## IrP<sub>2</sub> (P2<sub>1</sub>/c)
HSE06 hybrid DFT results
theoretical widest DOS gap near the Fermi level E<sub>F</sub>: 1.278 eV
theoretical occupied-unoccupied gap: 1.278 eV
experiment: optical gap 1.1 eV (arsenopyrite, single crystal, 295 K, contains 0.24 wt% Sn and 0.006 wt% Cu, optical absorption)

## MgZn<sub>2</sub>O<sub>3</sub> (P-3m1)
r²SCAN+rVV10 results
theoretical widest DOS gap near the Fermi level E<sub>F</sub>: 2.271 eV
theoretical occupied-unoccupied gap: 2.271 eV
experiment: MgZn2O3 (alloy, P63mc): band gap 3.99 eV (film, optical transmission)